DFT results

We ran DFT-PBEsol on tetragonal Sr2Pd4SnGe3 (space group P-4m2, tetragonal) and found that its average volume per atom is 20.1 Å³/atom.

When a Mg atom occupying a Ti lattice site (Mg(Ti)) in 211 MAX phase Ti2AlC (1 out of 16) is calculated with r2SCAN+SOC (remark: doubtful: it includes the strain energy of another functional's geometry), the energy of substitution is 2.52 eV.

We ran r2SCAN+D3(BJ) on a Ge atom occupying a Sn lattice site (Ge(Sn)) in 2H-SnS2 (space group P-3m1, trigonal) (1 out of 9) and found that its energy of substitution is 0.93 eV.

When a Cd atom occupying a Cu lattice site (Cd(Cu)) in tetragonal Zr2CuS4 (space group I4_1/amd, tetragonal) (1 out of 4) is calculated with DFT-r2SCAN, the energy of substitution is 0.41 eV.

We ran r2SCAN+SOC on ZrPd4Zn5 (space group P4/mmm) (remark: doubtful: it includes the strain energy of another functional's geometry) and found that its heat of formation is -0.52 eV/atom.

We ran r2SCAN+rVV10 on a Cl atom occupying a N lattice site (Cl(N)) in hexagonal MoN (space group P6_3/mmc, hexagonal) (Cl doping level: 25%) and found that its D(E) averaged from about 0.4 eV below to about 0.4 eV above E_F is 0.485 states/eV per atom.

When a vanadium atom occupying an In lattice site (site 2 of 2) in super-Cmcm InSb (1 out of 12) is calculated with PET-OMat-S (machine-learned potential), the energy of substitution is 1.03 eV.

We ran PBEsol+D3(BJ) on a neutral C vacancy defect (v(C)) in triclinic SnSi6C (space group P1, triclinic) (periodic cell with 32 atoms) and found that its calculated ε(lowest unoccupied) − ε(highest occupied) is 0.000 eV.

We ran DFT-r2SCAN on C54 TiGe2 (space group Fddd) and found that its average volume per atom is 15.8 Å³/atom. Experimentally, it has a volume of 15.97 Å³/atom (diffraction).

When monoclinic Li6Ac2As3P (space group Cm, monoclinic) is calculated with PET-OMat-S (machine-learned potential), the average volume per atom is 20.2 Å³/atom.

We ran DFT-HSE06 on the (3 1 1) facet of cubic CaTl3 (space group Pm-3m, cubic) (slab thickness = 4.3 Å) and found that its work function Φ is 3.59 eV.

When LaNbMnGe2 (space group I-4m2) is calculated with DFT-PBEsol, the average volume per atom is 19.2 Å³/atom.

When a N atom occupying an O lattice site (N(O)) (2-fold site) in orthorhombic Li2SO4 (space group Cmcm, orthorhombic) (1 out of 24) is calculated with DFT-HSE06, the lattice parameter along the a axis is 5.603 Å, the cell length b is 8.125 Å, the lattice parameter c is 6.117 Å, the average distance from the dopant site to its nearest neighbor is 1.569 Å and the relative change in mean atomic volume is 1.089 %.

We ran PET-OMat-S (machine-learned potential) on In2NSb (space group Pmc21) and found that its average volume per atom is 24.5 Å³/atom.

We ran v2-sregTM on SrCa3Pt (space group Pm-3m) and found that its D(E) averaged from about 0.4 eV below to about 0.4 eV above E_F is 0.683 states/eV per atom.

When the (1 1 0) facet of tetragonal ScZr4In5 (space group P4/mmm, tetragonal) (slab thickness = 8.8 Å) is calculated with DFT (LDA) (remark: doubtful: it includes the strain energy of another functional's geometry), the surface energy γ is 1.47 J/m^2.

When a neutral La vacancy defect (v(La)) in monoclinic La2NiZnO6 (space group C2/m, monoclinic) (periodic cell with 40 atoms) is calculated with DFT-r2SCAN, the maximum local spin moment is 0.499 μB.

When a neutral Zn-on-Mg antisite (Zn(Mg)) in orthorhombic Ca5MgZn2 (space group Fmmm, orthorhombic) (periodic cell with 32 atoms) is calculated with DFT-r2SCAN, the D(E) averaged from about 0.4 eV below to about 0.4 eV above E_F is 0.892 states/eV per atom.

When tetragonal MgCdTaPd9 (space group I4/mmm, tetragonal) is calculated with MACE-MPA-0 (machine-learned potential), the heat of formation is -0.45 eV/atom.

We ran DFT-HSE06 on monoclinic Ir8Rh2Co (space group C2/m, monoclinic) and found that its calculated VBM–CBM gap is 0.00 eV.

When tetragonal Co3Zn (space group P4/mmm, tetragonal) is calculated with PET-OMat-S (machine-learned potential), the average volume per atom is 11.5 Å³/atom.

When a Sb atom occupying a Se lattice site (Sb(Se)) (site 2 of 2) in orthorhombic Pb2SSe (space group Pmmm, orthorhombic) (1 out of 6) is calculated with r2SCAN+SOC, the energy of substitution is 1.82 eV.

When a neutral Ga vacancy (next to 3 As and 1 Sb) in Ga6P2AsSb3 (space group P3m1) (36-atom cell, from the pure elements) is calculated with TM (remark: doubtful: it includes the strain energy of another functional's geometry), the formation energy E_f is 2.44 eV.

When trigonal TaTi5C4Si2 (space group P-3m1, trigonal) is calculated with DFT-r2SCAN, the lattice parameter along the a axis is 3.080 Å and the lattice parameter c is 17.76 Å.